cubic boron antimonide, wavelength: 266, thickness: 1000, diameter: 30, bias: 2, gap: HSE06, bands: semilocal by a photodiode's simulation (drift-diffusion, with HSE06's gap and AMSET on r2SCAN's bands) -> photodiode f_3dB 36.19 GHz, quantum efficiency at a wavelength of 266 nm 100 %, product of 3 dB bandwidth and QE 36.19 GHz, saturation photocurrent per unit area 3841.6 A/cm²
InGeTe3 (P-31m) by HSE06 -> calculated smallest direct gap 1.30 eV
Ni5SbAs (P4/mmm) by r2SCAN -> volume 13 Å³/atom
Ba8Rh2Pt (C2/m) by Ziman's formula (on r2SCAN's electron-phonon coupling, with PBEsol's spin-orbit correction) -> phonon-limited TCR at 300 K (r2SCAN, including any SOC correction) 0.337 % per K
Mo2WGaLiO8 (Cm) by HSE06 -> calculated bandgap energy 2.5 eV
ordered NaSn0.5Ge0.5I1.5Br1.5(1 0 0) (P21/m) by r2SCAN+rVV10 -> surface energy γ 0.2 J m-2
BaSnGeSbAs (P42) by HSE06 -> calculated smallest direct gap 0.66 eV, calculated density 5.49 g/cm3, energy relative to the most stable decomposition products 52 meV per atom
ZnTiWO6 (P1) by HSE06 -> calculated bandgap energy 4.9 eV
Mo2Ti2N3 (I4/mmm) by r2SCAN -> formation energy per atom -1.2 eV atom⁻¹
Cu3AgO2 (R-3m), temperature: 300 by r2SCAN+U -> phonon thermal conductivity in the c direction at 300 K from the BTE with r2SCAN+U force constants 3.20 W/(m·K)
ordered Al2Sn0.5Ge0.5Te (I-42m) by HSE06 -> calculated smallest direct gap 1.44 eV
rubidium molybdate (Fd-3m) by HSE06 -> calculated smallest direct gap 6.17 eV, bandgap calculated with spin–orbit coupling (SOC) 6.11 eV
TiCaCl6 (R-3) by r2SCAN+U+rVV10 -> G-modulus 16 GPa, modulus of elasticity 39 GPa
TiSc4O8 (Cm) by r2SCAN, of the electrons alone, at long wavelengths -> birefringence 0.013, refr. index 2.046
barium thorate (Pm-3m) by r2SCAN -> calculated smallest direct gap 3.69 eV
ZnIr2Fe2Ti2Si (P-4m2) by r2SCAN -> calculated density 11.08 g/cm3, energy relative to the most stable decomposition products 75 meV per atom, cohesive energy per atom 5.46 eV atom⁻¹
tetrafluorophosphorane (Fmm2) by HSE06 -> calculated smallest direct gap 9.33 eV
Au3Cs (R-3m) by r2SCAN, from the optical spectrum -> ω_p,intra 6.09 eV
SnBe8Te10 (P2221) by r2SCAN+rVV10 -> volume 24 Å³/atom
GaMgSiAs3 (P2221) by r2SCAN+rVV10 -> calculated density 4.18 g/cm3, energy relative to the most stable decomposition products 20 meV per atom, cohesive energy per atom 3.54 eV atom⁻¹
RaCu2SnTe4 (P3121) by r2SCAN+rVV10 -> formation energy per atom -0.6 eV atom⁻¹
beta-cristobalite-type GeO2 (I-42d), (310) surface by r2SCAN -> surface energy γ 1.0 J m-2
ScZnCu3Te4 (P-43m) by r2SCAN -> formation energy per atom -0.5 eV atom⁻¹
rock-salt germanium selenide(1 0 0) (Fm-3m) by r2SCAN -> E_vac − E_VBM 4.4 eV; vs experiment: GeSe (orthorhombic layered, Pnma): ionisation energy 5.12 eV ((100) face, UPS)
Ga4YLa3O12 (R3c) by a learned potential, harmonic, on a structure that the potential relaxed and DFT didn't -> lowest Γ-point optical phonon frequency from a machine-learned potential (negative if imaginary) 51 cm^-1, MLIP highest zone-center phonon frequency without the non-analytical correction 745 cm^-1, lowest cell-doubling zone-boundary phonon frequency (MLIP, imaginary modes shown as negative) 65 cm^-1, imaginary soft-mode frequency from an ML potential (most negative value, 0 if none) 0 cm^-1, highest phonon wavenumber calculated with a machine-learning force field 745 cm^-1, MLIP-predicted mean phonon wavenumber 331 cm^-1
TiO(NO3)2 (Cmc21) by HSE06 -> calculated smallest direct gap 3.82 eV
GaCd2Mg5 (I4/mcm) by r2SCAN -> bandwidth of hyperbolic dispersion 0.00 eV, metric chroma (C*) 1, lightness L* 94, a* (+ red, − green) 1, CIELAB b* 0.0, lowest principal plasma energy 5.43 eV
ScCu3Se3 (R-3), temperature: 300, bands: hse06, carriers: electrons, doping: 19 by strained cells' levels (r2SCAN, without spin-orbit coupling) -> deformation potential constant E_1 for electrons 1.8 eV
NdCsSb4O12 (P-31m), carriers: electrons by a thermal average over PBEsol's bands (fitted to HSE06's) -> conduction-band conductivity mass m*_σ based on HSE06 band energies 0.469 m_0
Ir2Mg3(0 0 1) (I4/mmm) by PBEsol -> surface energy γ 0.7 J m-2
Ta5Be12Bi28 (P3m1) by r2SCAN -> calculated density 9.50 g/cm3, energy relative to the most stable decomposition products 109 meV per atom, cohesive energy per atom 3.30 eV atom⁻¹, electronic density of states at the Fermi level N(E_F) 0.33 per eV per atom
Rh2ZnSe4 (Fd-3m), temperature: 300 by r2SCAN -> κ_L along the highest-κ direction at 300 K (r2SCAN, BTE) 14.00 W/(m·K), average lattice thermal conductivity κ_L at 300 K without isotope scattering (Boltzmann transport equation, r2SCAN) 14.36 W/(m·K), four-phonon contribution to the total scattering rate of heat-carrying phonons at 300 K (BTE, r2SCAN) 4.6 %, phonon mean-free-path at a normalised accumulated thermal conductivity of 0.5 at 300 K (Peierls–Boltzmann equation, r²SCAN) 130.5 nm, phononic thermal conductivity κ_ph parallel to the crystallographic a axis at 300 K from the BTE at the r2SCAN level 14.00 W/(m·K), BTE-calculated b-direction phonon thermal conductivity κ_ph at 300 K in r2SCAN 14.00 W/(m·K)